compound; symmetry; method; remark; result; experiment
bcc Cr; -; r²SCAN; -; spin contribution to the Cr magnetic moment 2.52 Bohr magnetons; ordered moment = 0.59 μB (bcc, for Cr, antiferromagnetic, bulk)
α-BiB3O6; C2; optB88-vdW; -; "C33 124 GPa; C44 18.0 GPa; C66 70.6 GPa"; -
CsBa2SnS4Cl; P21/c; PBE+D3; -; calculated electronic band gap 2.59 eV; CsBa2SnS4Cl (α, monoclinic): band gap = 2.6 eV
rock-salt TiN; Fm-3m; GGA-PBEsol; without LO-TO splitting; highest optical phonon frequency at Γ 536 cm⁻¹; -
L12 ScRh3; -; BEEF-vdW; -; a-axis length 3.945 Å; a = 3.9 Å (Cu3Au type)
KCl; -; r²SCAN; -; a-axis length 6.291 Å; a = 6.29 Å (298 K)
TbPO4; I41/amd, #141; rev-vdW-DF2; -; "C33 360 GPa; C44 71.5 GPa; C66 15.6 GPa"; -
Ba6Ge25; P4132; HSEsol; -; formation enthalpy -0.31 eV per atom; -
Be4B; P4/nmm; vdW-DF-cx; -; "C33 302 GPa; C44 167 GPa; C66 105 GPa"; -
Ni2Mo3O8; P63mc; PBE+D3; "D3 may have made this false; in its own antiferromagnetic order"; total magnetic moment per atom 0.00 μB per atom; -
orthorhombic FeSi2; -; rev-vdW-DF2; -; total magnetic moment per atom 0.00 μB per atom; -
AlB2-type MnB2; -; HSE06+D3; in its own antiferromagnetic order; total magnetic moment per atom 0.00 μB per atom; saturation moment per atom = 0.0833 μB (AlB2 type, bulk magnetic measurements)